Simulation summary

Within DFT-PBE, zinc-blende cadmium(II) telluride ((111)-plane biaxial strain: +2%) (remark: without LO-TO splitting) is found to have a highest phonon wavenumber at q = 0 (without LO–TO splitting) of 128 cm-1. In experiments on unstrained CdTe (F-43m), the highest zone-centre phonon is 141 cm⁻¹ (Raman scattering). IrPt2NiSi4 (Pm) was studied in PET-OMat-S (machine-learned potential) (remark: without LO-TO splitting), where its highest phonon wavenumber at q = 0 (without LO–TO splitting) equals 446 cm-1. B1 lead monoselenide was studied in DFT (LDA) (remark: without LO-TO splitting), where its highest phonon wavenumber at q = 0 (without LO–TO splitting) equals 54 cm-1. In the lab, it shows a zone-centre TO phonon of 5.4 meV (far-infrared reflection). Within DFT (LDA), ordered Zn0.5Hg0.5Te (R3m) ((0001)-plane biaxial strain: +1%) (remark: without LO-TO splitting) is found to have a highest phonon wavenumber at q = 0 (without LO–TO splitting) of 182 cm-1. Within PET-OMAD-S (machine-learned potential), RuSb4 (P-1) (remark: without LO-TO splitting) is found to have a highest phonon wavenumber at q = 0 (without LO–TO splitting) of 223 cm-1. Within DFT (LDA), BaMg2Bi2 (P-3m1) (+2.4% uniaxial strain along [0001], other dimensions held) (remark: without LO-TO splitting) is found to have a highest phonon wavenumber at q = 0 (without LO–TO splitting) of 221 cm-1. wurtzite beryllium telluride (P63mc) (+1.5% axial strain along [11-20] at fixed cross-section) was studied in DFT-PBEsol (remark: without LO-TO splitting), where its highest phonon wavenumber at q = 0 (without LO–TO splitting) equals 503 cm-1. When BeTe (F-43m) is measured, the highest zone-centre phonon is 461 cm⁻¹ (film, Raman scattering). Ba2ZrPbO6 (P4/mmm) was studied in SevenNet-0 (machine-learned potential) (remark: without LO-TO splitting), where its highest phonon wavenumber at q = 0 (without LO–TO splitting) equals 643 cm-1. Within PET-OMat-S (machine-learned potential), AlB2-type YB2 (P6/mmm) (+1.6% biaxial strain in the (0001) plane) (remark: without LO-TO splitting) is found to have a highest phonon wavenumber at q = 0 (without LO–TO splitting) of 574 cm-1. Within PET-OMat-S (machine-learned potential), Fe3CoPt3 (Cm) (remark: without LO-TO splitting) is found to have a highest phonon wavenumber at q = 0 (without LO–TO splitting) of 243 cm-1. Within optB88-vdW, YSc2InN4 (I4/mmm) (uniaxial strain ε = +2.25% along [100]) (remark: without LO-TO splitting) is found to have a highest phonon wavenumber at q = 0 (without LO–TO splitting) of 547 cm-1. Ba2ZrNbO6 (P4/mmm) was studied in SevenNet-0 (machine-learned potential) (remark: without LO-TO splitting), where its highest phonon wavenumber at q = 0 (without LO–TO splitting) equals 583 cm-1. Within DFT-PBEsol, Ti2Si3C5 (P3m1) (-1% uniaxial strain along [0001]) (remark: without LO-TO splitting) is found to have a highest phonon wavenumber at q = 0 (without LO–TO splitting) of 857 cm-1. ordered PbZr0.5Ti0.5O3 (I4/m) was studied in LDA+U (remark: without LO-TO splitting), where its highest phonon wavenumber at q = 0 (without LO–TO splitting) equals 809 cm-1. cubic tripotassium antimonide was studied in DFT (LDA) (remark: without LO-TO splitting), where its highest phonon wavenumber at q = 0 (without LO–TO splitting) equals 122 cm-1. Within PET-OMat-S (machine-learned potential), NbMoN2 (P3m1) (remark: without LO-TO splitting) is found to have a highest phonon wavenumber at q = 0 (without LO–TO splitting) of 539 cm-1.